Calculated properties

r2SCAN+D3(BJ)+SOC predicts that the tetragonal Ti3Zn2Ga(110) surface in #123 (5.9 Å film) has a work function φ of 3.91 eV.
DFT-PBEsol predicts that orthorhombic Fe2Pd3Ni7 in #65 has a volume of 11.7 Å³/atom.
optB88-vdW gives the monoclinic Ag2SiTe3(010) surface in #14 (10.9 Å film) a valence band maximum below the vacuum level of 5.08 eV.
DFT-PBEsol predicts that trigonal Hf3TiAs4 in #156 has a bulk modulus B of 134 GPa.
MACE-MPA-0 (machine-learned potential) gives the neutral O interstitial in tetragonal Be2SeTe in #115 (32-atom cell, from the pure elements) an energy of formation of -1.40 eV.
DFT-PBEsol predicts that rhombohedral BaBi2B2O7 in #155 has a ΔEf of -2.10 eV atom⁻¹.
DFT (r2SCAN) gives a Ba-on-Cs substitution (next to 1 Cl and 5 I) in orthorhombic Cs4ClI3 in #65 (1 in 16) (remark: doubtful) a net spin magnetic moment per cell of 0.482 μ_B and a largest atomic spin magnetic moment of 0.061 μ_B.
HISS predicts that the tetragonal FeCoNi3(110) surface in #107 (6.9 Å film) (remark: doubtful: the cells may be in different spin or electronic states, so their differences needn't come from the stated change) has a total magnetic moment per atom of 1.58 μ_B/atom.
DFT-PBEsol gives a (001) slab of RaCrS2 (about 9 Å thick (on the ordered crystal's own axes), with Se for the outermost S) a ⟨dNN⟩ of 2.662 Å, a height difference Δz between the highest and lowest atoms of 6.550 Å and a minimum distance d_min from a substitution site to any atom in the rest of the slab of 2.504 Å.
optB86b-vdW predicts that a Pd-on-vanadium substitution in L12 VCo3 (1 in 8) has a DOS near EF (about ±0.4 eV) of 1.254 states/eV per atom.
AM05 gives a Li-on-Ga substitution in triclinic Ca2Pt2Ga in #2 (1 in 6) (remark: doubtful: it includes the strain energy of another functional's geometry) a substitutional energy of 1.10 eV.
vdW-DF2 predicts that the neutral H interstitial in trigonal BaCoO2 in #152 (36-atom cell, from the pure elements) (remark: doubtful: it includes the strain energy of another functional's geometry) has an energy of formation of -0.31 eV.
DFT (LDA) predicts that Y6ScAlN8 in R-3m has a theoretical ε(lowest unoccupied) − ε(highest occupied) of 0.115 eV.
AM05 gives a neutral vacant Au site (next to 11 Au, 1 Ba and 1 Zn) in triclinic BaAu11Zn in #2 (26-atom cell, from the pure elements) (remark: doubtful: it includes the strain energy of another functional's geometry) an energy of formation of 1.08 eV.
hybrid DFT (HSE06) gives a Si-on-Mg substitution in zinc-blende magnesium selenide in #216 (6.25% Si) a theoretical largest gap near EF of 1.931 eV and a theoretical ε(lowest unoccupied) − ε(highest occupied) of 1.931 eV. In the lab, undoped MgSe (zincblende, F-43m) shows a band gap of 4.0 eV.
hybrid DFT (HSE06) gives a neutral Ag-on-Bi antisite in AgZnBi in C2/m (24-atom cell, from the pure elements) (remark: doubtful: it includes the strain energy of another functional's geometry) an energy of formation of 0.17 eV.
WC predicts that the trigonal Ba2H3I(11-20) surface in #164 (11.1 Å film) has a valence band maximum below the vacuum level of 3.65 eV.
PET-OMAD-S+D3(BJ) (machine-learned potential) predicts that a Hg-on-Al substitution (next to 2 N) in monoclinic Ga3Al2N2As3 in #8 (1 in 8) has a substitutional energy of 2.23 eV.
DFT (LDA) predicts that the (010) surface of FeNi5 in Cmmm (15.6 Å film) has a DOS near EF (about ±0.2 eV) of 0.997 states/eV per atom and a largest atomic spin magnetic moment of 2.772 μ_B.
r2SCAN+D3(BJ)-ATM predicts that the tetragonal Cd2Zn3Se5(100) surface in #119 (6.1 Å film) (remark: doubtful: it includes the strain energy of another functional's geometry) has a surface energy per unit area of 0.52 J/m2.
DFT (LDA) predicts that the tetragonal ScNi2Zn(110) surface in #123 (4.4 Å film) has a work function φ of 4.12 eV.
DFT (r2SCAN) predicts that neutral antisite Al on the In sublattice (5-fold site) in hexagonal In3AlO6 in #187 (30-atom cell) has a mean outward relaxation of the nearest neighbours around the defect of -0.169 Å and a displacement d_max of the most displaced host atom of 0.199 Å.
DFT-PBEsol predicts that a Fe-on-Co substitution (site 1 of 2) in hexagonal NbWCo6 in #187 (1 in 18) has a substitutional energy of 0.20 eV.
hybrid DFT (HSE06) gives pyrite-type platinum dioxide a theoretical band gap Eg of 1.20 eV. When PtO2 (P-3m1) is measured, the band gap is 1.8 eV (nanostructure, quoted from Jin et al.).